{"compound": "Li2ClF", "space_group": "No. 123", "method": "r²SCAN", "ΔE_f [eV/atom]": -2.43}
{"compound": "InSr3", "space_group": "No. 225", "method": "LDA+SOC", "N(E) within ~0.2 eV of E_F [states/eV per atom]": 0.794, "⟨v_F⟩ [10⁵ m/s]": 3.539}
{"compound": "B2PN", "system": "sheet, -1.5% biaxial strain in its plane", "method": "MACE-MPA-0 (machine-learned potential)", "remark": "doubtful: it relaxed to a cell whose proportions differ from the given one's by over 8%", "strain energy [meV per atom]": 8.697, "avg. in-plane σ_2D (tension > 0) [N/m]": -2.755}
{"compound": "Mo3NbSe8", "space_group": "No. 25", "system": "-1.5% uniaxial strain along [001]", "method": "r2SCAN+D3(BJ)", "N(E) within ~0.4 eV of E_F [states/eV per atom]": 0.257, "strain energy [meV per atom]": 2.507, "applied uniaxial stress (σ > 0 for tension) [GPa]": -2.457}
{"compound": "In3Ag2Au3Pd4", "space_group": "No. 164", "system": "at 9 GPa", "method": "DFT-LDA", "N(E) within ~0.4 eV of E_F [states/eV per atom]": 0.326}
{"compound": "double perovskite strontium copper tellurate", "method": "GGA-PBEsol", "net spin moment [μB/atom]": 0.10}
{"compound": "hexagonal zinc telluride", "space_group": "No. 186", "method": "HSE06@PBE", "computed minimum vertical band gap [eV]": 2.257, "measured": "ZnTe (P63mc): band gap = 2.3 eV (nanostructure, micro-photoluminescence of single nanowires at room temperature)"}
{"compound": "PtCo2Nb", "space_group": "No. 123", "method": "WC", "net spin moment [μB/atom]": 0.18}
{"compound": "Ni3Co3Fe2", "space_group": "No. 99", "system": "-3% biaxial strain in the (001) plane", "method": "MACE-MPA-0 (machine-learned potential)", "strain energy [meV per atom]": 15.91, "average in-plane stress (σ_xx + σ_yy)/2 (tensile > 0) [GPa]": -8.511}
{"compound": "V2Te3", "space_group": "R-3", "system": "-2% biaxial strain in the (0001) plane", "method": "optB86b-vdW", "net spin moment [μB/atom]": 0.79}
{"compound": "hexagonal diamond silicon", "method": "EDIP (force field)", "polycrystalline shear modulus in the Voigt-Reuss-Hill approximation [GPa]": 64.45, "polycrystalline Young's modulus (Hill) [GPa]": 159.3, "energy relative to the diamond cubic phase [meV per atom]": 0.000, "ν_VRH": 0.236, "empirical Vickers hardness estimate [GPa]": 9.732, "longitudinal acoustic velocity (polycrystalline average) [km/s]": 8.946, "measured": "Si (Fd-3m): Young's modulus = 163 GPa (single crystal, listed for {111} crack plane), Poisson's ratio = 0.223 (isotropic aggregate from single-crystal elastic data), longitudinal speed of sound = 9 km/s (anisotropic); Si (diamond, Fd-3m): Knoop hardness = 1150 kgf/mm² (300 K); Si (phase not stated): shear modulus = 66.5 GPa (isotropic average)"}
{"compound": "BiAu2", "space_group": "No. 194", "system": "at 0.5 GPa", "method": "PBE+D3", "cell volume per atom [Å³ per atom]": 21.7, "measured": "BiAu2 (Fd-3m) at ambient pressure: volume = 20.87 Å³/atom (diffraction)"}
{"compound": "GeSiO4", "space_group": "P-421m", "system": "+2.4% biaxial strain in the (100) plane", "method": "HSE06@PBE", "computed minimum vertical band gap [eV]": 4.383}
{"compound": "Ru6ZrSrSi4", "space_group": "No. 191", "system": "at 2 GPa", "method": "GGA-PBEsol", "cell volume per atom [Å³ per atom]": 15.5}
{"compound": "rubidium hexafluoronickelate(IV)", "space_group": "No. 225", "method": "GGA-PBEsol", "cell volume per atom [Å³ per atom]": 16.4, "measured": "volume = 16.83 Å³/atom (diffraction)"}
{"compound": "Na4Cl3Br", "space_group": "I4/mmm", "method": "WC", "hole effective mass (harmonic mean over directions) [m0]": 1.293}